When NbTiC in P3m1 is calculated with DFT (PBE), the theoretical density is 6.224 g/cc, the average distance from each atom to its closest neighbor is 2.153 Å, the cell length a is 3.086 Å, the length of lattice vector c is 4.941 Å and the average Ti-site bond length (3 nearest neighbors) is 2.137 Å.

We ran DFT (r2SCAN) on Al5PAs4 in Cm and found that its theoretical density is 3.453 g/cc, its average distance from each atom to its closest neighbor is 2.425 Å, its cell length a is 13.22 Å, its unit cell dimension b is 3.988 Å, its length of lattice vector c is 9.762 Å and its angle between the a and c axes of the conventional cell is 119.5 deg.

We ran DFT (PBEsol) on PdCdInZn in P4mm, #99 and found that its theoretical density is 9.455 g/cc, its average distance from each atom to its closest neighbor is 2.815 Å, its cell length a is 3.492 Å, its length of lattice vector c is 5.745 Å and its average Pd-site bond length (10 nearest neighbors) is 2.851 Å.

When NbAs in I4_1md, #109 is calculated with DFT (PBEsol), the theoretical density is 8.119 g/cc, the average distance from each atom to its closest neighbor is 2.604 Å, the cell length a is 3.440 Å, the length of lattice vector c is 11.60 Å and the average As-site bond length (6 nearest neighbors) is 2.608 Å. In the lab, NbAs (I41md) shows a density of 7.93 g/cm³ (tetragonal) and a = 3.449, c = 11.665 Å.

When InGe2TaO6 in P4/mmm, #123 is calculated with DFT (PBEsol), the theoretical density is 6.786 g/cc, the average distance from each atom to its closest neighbor is 2.113 Å, the cell length a is 4.018 Å, the length of lattice vector c is 8.138 Å and the average In-site bond length (6 nearest neighbors) is 2.044 Å.

We ran DFT (PBE) on In2AlSbAs2 in Cm, #8 and found that its theoretical density is 4.958 g/cc, its average distance from each atom to its closest neighbor is 2.594 Å, its cell length a is 14.48 Å, its unit cell dimension b is 4.358 Å, its length of lattice vector c is 6.181 Å and its angle between the a and c axes of the conventional cell is 114.9 deg.

When face-centered cubic Au is calculated with DFT (PBEsol), the theoretical density is 18.97 g/cc, the average distance from each atom to its closest neighbor is 2.900 Å, the cell length a is 4.101 Å and the average Au-site bond length (12 nearest neighbors) is 2.900 Å. Experimentally, Au (Fm-3m) has a density of 19.3 g/cm³ (pure) and a = 4.07 Å (fcc, 298 K).

When ordered Sc0.25Al0.75N in P-43m, #215 is calculated with DFT (LDA), the theoretical density is 3.384 g/cc, the average distance from each atom to its closest neighbor is 1.921 Å, the cell length a is 4.469 Å and the average Sc-site bond length (4 nearest neighbors) is 2.034 Å.

We ran DFT (PBEsol) on YZn2 in Fd-3m, #227 and found that its theoretical density is 6.654 g/cc, its average distance from each atom to its closest neighbor is 2.841 Å, its cell length a is 7.597 Å and its average Y-site bond length (16 nearest neighbors) is 3.185 Å.

When W2TaSnS8 in P-6m2, #187 is calculated with rev-vdW-DF2, the theoretical density is 6.609 g/cc, the average distance from each atom to its closest neighbor is 2.476 Å, the cell length a is 3.311 Å, the length of lattice vector c is 24.45 Å and the average Ta-site bond length (6 nearest neighbors) is 2.474 Å.

We ran DFT (PBE) on PtAuZn2Ge2 in R-3m and found that its theoretical density is 9.876 g/cc, its average distance from each atom to its closest neighbor is 2.624 Å, its cell length a is 4.261 Å, its length of lattice vector c is 21.43 Å and its average Zn-site bond length (7 nearest neighbors) is 2.797 Å.

We ran DFT (r2SCAN) on ordered Sn0.875Ge0.125 in Cm, #8 and found that its theoretical density is 5.572 g/cc, its average distance from each atom to its closest neighbor is 2.754 Å, its cell length a is 16.94 Å, its unit cell dimension b is 4.554 Å, its length of lattice vector c is 7.885 Å and its angle between the a and c axes of the conventional cell is 117.7 deg.